Simulation summary

When GeSi7C8 (space group P3m1) (+2% uniaxial strain along [0001], other dimensions held) is calculated with PBE0@PBE, the calculated bandgap energy is 3.4 eV.

We ran r2SCAN on Ga5AlN6 (space group P31m, no. 157) (+1.5% biaxial strain in the (0001) plane) and found that its frequency of the lowest Γ-point optical mode (negative values denote imaginary frequencies) is 152.8 cm⁻¹, its ⟨ε∞⟩ is 5.260 and its n_avg (long-wavelength limit, mean over directions) is 2.293.

When Li2NaSb (space group Fm-3m) (on the lattice of Li2NaBi) is calculated with PBEsol (remark: without LO-TO splitting), the highest Γ-point phonon frequency is 275 cm⁻¹.

We ran PBEsol on Zn4Se2STe (space group Pm, no. 6) (+0.75% biaxial strain in the (010) plane) and found that its a-axis length is 6.990 angstrom, its lattice constant b is 3.993 angstrom, its lattice parameter c is 6.995 angstrom, its calculated density is 5.220 g/cm3, its average nearest-neighbour interatomic distance is 2.417 angstrom and its shortest S–X distance (X in the first shell) is 2.336 angstrom.

When CuScGaC2 (space group P-4m2, no. 115) is calculated with SevenNet-0 (machine-learned potential), the G_VRH is 38.90 GPa, the polycrystalline Young's modulus (Hill) is 107.2 GPa, the elastic constant C11 is 186.9 GPa, the elastic constant C12 is 166.1 GPa, the elastic constant C13 is 93.62 GPa and the elastic constant C33 is 239.6 GPa.

We ran WC on InNaO (space group P4/mmm, no. 123) (-1.2% biaxial strain in the (001) plane) and found that its density of states within about 0.2 eV of the Fermi energy is 0.218 states/eV per atom and its mean Fermi velocity ⟨vF⟩ is 5.658 10⁵ m/s.

We ran rSCAN on Ge2SbAsTe5 (space group P3m1) (remark: doubtful: the gap is so narrow that the bands may be crossed or inverted) and found that its calculated Eg (direct) is 0.178 eV.

Experimentally, YCo2 (amorphous) has a saturation moment per atom of 1.07 μB (approximate, moment per Co atom). When cubic Laves phase YCo2 is calculated with PBEsol, the total magnetic moment per atom is 0.6 μ_B/atom.

When GaPN2O (space group Cm) is calculated with PBEsol, the average volume per atom is 12 A^3/atom.

In experiments on unstrained LaCrGe3 (hexagonal, P63/mmc), the saturation moment per atom is 0.25 μB. When LaCrGe3 (space group P6_3/mmc, no. 194) (+3% uniaxial strain along [11-20]) is calculated with r2SCAN, the total magnetic moment per atom is 0.4 μ_B/atom.

When ordered Ti0.5Hf0.5Ge (space group Cmmm, no. 65) (at 5 GPa) is calculated with r2SCAN, the density of states within about 0.2 eV of the Fermi energy is 0.382 states/eV per atom.

When In2AlP3 (space group I-4m2) is calculated with PBE, the me* is 0.10 m_e.

Experiment gives unstrained InN (P63mc) a volume of 15.39 Å³/atom (diffraction). We ran GFN1-xTB (tight binding) on w-InN (-1.5% uniaxial strain along [0001]) and found that its average volume per atom is 17 A^3/atom.

We ran LDA on ordered Ta3Ge0.5Si0.5 (space group Pm-3, no. 200) (+1% biaxial strain in the (001) plane) and found that its density of states within about 0.2 eV of the Fermi energy is 1.080 states/eV per atom.

When Ni9Ga3C (space group P4/mmm) (-0.75% biaxial strain in the (001) plane) is calculated with PBE (remark: doubtful: the average over energy may be far from the value at the Fermi level itself, and can even change the other way), the density of states within about 0.4 eV of the Fermi energy is 0.696 states/eV per atom.

We ran PBEsol on Mg2CdZnSe4 (space group P4/mmm) (-2.25% biaxial strain in the (110) plane, other dimensions held) and found that its E_strained − E_unstrained is 11.31 meV atom⁻¹ and its average in-plane stress (tensile positive) is -4.171 GPa.